Simulation summary

alpha-B₂O₃ ([0001] axis strained uniaxially by +3%) was studied in r²SCAN, where its lattice constant a equals 4.341 Å, its lattice constant c equals 8.606 Å, its density equals 2.470 g/cm³, its mean distance to the nearest neighbour equals 1.367 Å, its shortest distance from B to its first shell of neighbours equals 1.365 Å and its longest distance from B to its first shell of neighbours equals 1.374 Å. As measured, unstrained B2O3 (B2O3-I (hexagonal), P3121) has a density of 2.56 g/cm³. As measured, unstrained B2O3 (hexagonal, P3121) has a = 4.33, c = 8.32 Å.
Within r²SCAN, monoclinic HfTa₄C₃N (Cm, no. 8) (remark: doubtful: two programs disagree under PBEsol) is found to have an extinction coefficient at 589 nm of 3.706 and an extinction coefficient at 193 nm of 1.825.
Within vdW-DF-cx, rhombohedral Ca₄ZnS₅ (R3̄m, no. 166) is found to have a mean electron mass of 0.46 electron masses.
triclinic C₁₆H₁₄IN₃S₂ (P1, no. 1) (pressure: 6 GPa) was studied in B1WC, where its computed band gap equals 3.28 eV.
tetragonal MgTaOs₂ (P4/mmm, no. 123) was studied in optPBE-vdW, where its density of states within about 0.2 eV of the Fermi level equals 0.674 states/eV per atom and its mean Fermi velocity equals 4.299 10⁵ m/s.
rhombohedral Ti₂Mo₂C₃ (R3m, no. 160) was studied in MACE-MPA-0 (machine-learned potential), where its energy of formation equals -0.47 eV per atom.
alpha-GeSe ([010] axis strained uniaxially by +1.5%) was studied in DD-RSH-CAM, where its computed smallest direct gap equals 1.397 eV. Experiment gives unstrained GeSe (orthorhombic layered, Pnma) a smallest direct gap of 1.21 eV (300 K, photoreflectance).
Within r²SCAN, CoPtNi2Si5 (Imm2) (+4.5% biaxial strain in the (001) plane) is found to have a longest distance from Pt to its first shell of neighbours of 2.796 Å and a strain normal to the (001) plane of -5.507 %.